* Cu3TeSe3Br (R3m): PBEsol calculated lowest direct band-gap energy E_dir 0.681 eV
* Sc2TeS (R3m): r2SCAN formation energy -1.7 eV per atom
* MoIr3 (P63/mmc), -1.5% biaxial strain parallel to (0001): MACE-MPA-0 (machine-learned potential) mean atomic volume 14 Å3/atom [experimental value: unstrained MoIr3 (P63/mmc): volume 14.29 Å³/atom (diffraction)]
* MgPd5Al4 (P4/mmm): LDA average DOS within approximately ±0.2 eV of the Fermi level 0.340 states/eV per atom
* Cs2CoSeSF (Cm), uniaxial strain ∥ [11-20]: -1%: r2SCAN (remark: doubtful) direction-averaged hole mass m_h (harmonic mean) 2.557 m_0
* cubic Pt3Al, under biaxial strain of +1.6% in the (110) plane, other dimensions fixed: HSE06 average DOS within approximately ±0.2 eV of the Fermi level 0.517 states/eV per atom, average Fermi velocity 5.254 10⁵ m/s, strain energy per atom 12.38 meV/atom, average in-plane normal stress (+ tensile, − compressive) 8.295 GPa
* Ca2NdRuO6 (Fm-3m): SOGGA11 (remark: doubtful) formation energy -1.9 eV per atom
* Mn3Pt5 (P4/mmm): PET-OMat-S (machine-learned potential) (remark: not the ground state) formation energy -0.3 eV per atom